First-principles data

| Formula | Symmetry | System | Theory | Result | measured |
|---|---|---|---|---|---|
| hexagonal Ga2S3 | - | Br at the S position (site 3 of 3), 1 in 18 | DFT-r2SCAN | computed widest gap in the density of states around EF 1.608 eV; computed E_LUMO − E_HOMO 0.000 eV | undoped Ga2S3 (Cc): band gap = 2.8 eV |
| alpha-cristobalite BeF2 | - | O at the F position, 1 in 16 | DFT-PBEsol | computed widest gap in the density of states around EF 5.896 eV; computed E_LUMO − E_HOMO 0.795 eV | - |
| TlSn2Br5 | #69 | In at the Sn position, 1 in 8 | DFT-r2SCAN | computed widest gap in the density of states around EF 1.363 eV; computed E_LUMO − E_HOMO 0.535 eV | - |
| Fr2PdSe2 | #71 | - | r²SCAN+D3(BJ)-ATM | computed widest gap in the density of states around EF 1.032 eV; computed E_LUMO − E_HOMO 1.032 eV | - |
| alpha-NiMoO4 | #12 | - | DFT-HSE06 | computed widest gap in the density of states around EF 4.179 eV; computed E_LUMO − E_HOMO 4.179 eV; maximum site-projected spin moment 1.728 Bohr magnetons | band gap = 2.2 eV, ordered moment = 1.45 μB (for Ni, 1.5 K, neutron powder diffraction) |
| NaAlSe2 | #12 | neutral Se monovacancy (3-fold site), 32-atom cell | DFT-HSE06 | computed widest gap in the density of states around EF 2.788 eV; computed E_LUMO − E_HOMO 2.788 eV | - |
| SnHfGe2O7 | #5 | Ga at the Ge position, 16.7% Ga | DFT-HSE06 | computed widest gap in the density of states around EF 1.864 eV; computed E_LUMO − E_HOMO 1.296 eV; net magnetic moment of the simulation cell (spin only) 1 Bohr magnetons; maximum site-projected spin moment 0.230 Bohr magnetons | - |
| In5GaSb6 | #8 | - | revPBE0 | computed widest gap in the density of states around EF 0.527 eV; computed E_LUMO − E_HOMO 0.527 eV | - |